Simulation summary

We ran our DFT code (LDA) on the TaC–HfO2–SiO2 heterostructure with 2.1 nm of HfO2, 0.5 nm of SiO2, an oxygen plane hosting 3 N and a contact plane hosting 3 Ru and found that its Vth is 0.343 V, its base-10 logarithm of the gate leakage current density is -4.28 A/cm², its EWF is 4.54 eV and its ideal work of separation is 6.52 J/m2.
We ran DFT (PBE) on tetragonal KNi2As2 (I4/mmm) and found that its total magnetic moment per atom is 0.00 μB per atom.
When the (111) surface of cubic Y2NiIr (Fm-3m) (nonmagnetic calculation) is calculated with r2SCAN meta-GGA, the E_vac − EF is 3.03 eV.
When the (110) surface of orthorhombic Mn3Ni4Sb3 (Imm2) is calculated with learned potential, on a structure that it relaxed and DFT didn't, the carbon adsorption energy predicted by a machine-learning interatomic potential on a structure optimised by the potential rather than by DFT is 2.08 eV, the oxygen adsorption energy predicted by a machine-learning interatomic potential on a structure optimised by the potential rather than by DFT is -0.46 eV and the ΔE_C* − ΔE_O* (ML potential, geometry relaxed by the same potential and not by DFT) is 2.54 eV.
When orthorhombic CsNa3TiO4 (Cmcm) is calculated with r2SCAN meta-GGA, the theoretical density is 3.57 g/cm^3, the E_hull (compound itself excluded from the hull) is 96 meV/atom and the crystal binding energy relative to isolated atoms is 4.42 eV per atom.
We ran rev-vdW-DF2 on LiScO2 (I41/amd) and found that its mean atomic volume is 10.1 A^3/atom.
We ran r2SCAN meta-GGA on NaNdTiO4 (P4/nmm) and found that its mean atomic volume is 12.9 A^3/atom.
We ran r2SCAN meta-GGA on spinel ZnGa2O4 (Fd-3m) and found that its mean atomic volume is 10.3 A^3/atom.
When interstitial H in LiCo2Si2 (I4/mmm) is calculated with r2SCAN meta-GGA, the binding energy of a single interstitial H atom is -0.20 eV, the relaxation volume of one H interstitial is 1.5 Å³ and the difference in total cell magnetic moment (with minus without one interstitial H atom) is 0.00 μB.
When orthorhombic PtIrCl8 (C222) is calculated with HSE06 hybrid DFT, the computed bandgap is 2.36 eV.
When orthorhombic HfBeBi (Cmcm) is calculated with r²SCAN+rVV10, the mean atomic volume is 20.8 A^3/atom.
We ran HSE06, with the vacuum from r²SCAN+rVV10 on the (100) surface of orthorhombic KLiAu2O4 (Pmmm) and found that its ionization energy (HSE06) is 4.69 eV and its HSE06 electron affinity of the most stable surface is 1.72 eV.
We ran HSE06 defect energies with mass action on WS2 with 30% WSe2, doped with 10^20.55 cm⁻³ Nb, grown at 1100 °C with anion share 0.8 and 10^0 bar of hydrogen (remark: hydrogen from H2 or its compound with the anion, whichever gives it the lower chemical potential) and found that its log10 of the hole concentration in cm⁻³ is 20.55, its log₁₀ solid solubility (cm⁻³) is 20.74 and its thermodynamic supersaturation is -0.129 eV.
We ran optB86b-vdW on WSe2 (P-62c) and found that its formation enthalpy is -0.54 eV per atom. As measured, WSe2 (P63/mmc) has a formation enthalpy of -185.3 kJ/mol (298 K).
When a 2H-AlGaN2 layer (10 µm, 2.9e16 cm⁻³ doping) is calculated with PBE bands corrected to HSE06 with PBE electron-phonon scattering, in energy-diffusion and device equations, the breakdown voltage is 1420 V and the peak E-field at breakdown is 4.13 MV/cm.
We ran r2SCAN meta-GGA on orthorhombic UPt (Cmcm) and found that its total magnetic moment per atom is 0.00 μB per atom. In the lab, it shows a saturation moment per atom of 0.113 μB (CrB type).
When Ag3SI (R3) is calculated with r²SCAN+rVV10, the formation enthalpy is -0.15 eV per atom.
When trigonal LiBiTeO6 (P312) is calculated with r²SCAN+rVV10, the total magnetic moment per atom is 0.00 μB per atom.
We ran r²SCAN+rVV10 on tetragonal LaNiGe (P4/nmm) and found that its formation enthalpy is -0.72 eV per atom.
We ran VASP (PBEsol with hybrid band edges) on the 4H polytype of SiC containing 10^17.8 Al dopant atoms/cm³ after 2200 °C growth in a 10^−1 bar hydrogen ambient with anion share 1 followed by annealing at 1200 °C (remark: hydrogen from H2 or its compound with the anion, whichever gives it the lower chemical potential; in holes, at the solubility limit) and found that its log10 of the doping limit per cubic centimeter is 18.02.
When HfTe3 (P21/m) is calculated with r²SCAN+rVV10, the mean atomic volume is 29.1 A^3/atom.
We ran r²SCAN+rVV10 on the (001) surface of monoclinic NaTl2F4 (C2/m) and found that its surface energy per unit area is 0.41 J/m2.
We ran rev-vdW-DF2 on orthorhombic TlAl3P2S2 (Amm2) and found that its mean atomic volume is 22.8 A^3/atom.
When the (100) surface of orthorhombic CrIr (Pmma) (nonmagnetic calculation) is calculated with DFT (PBE), the surface energy per unit area is 2.51 J/m2.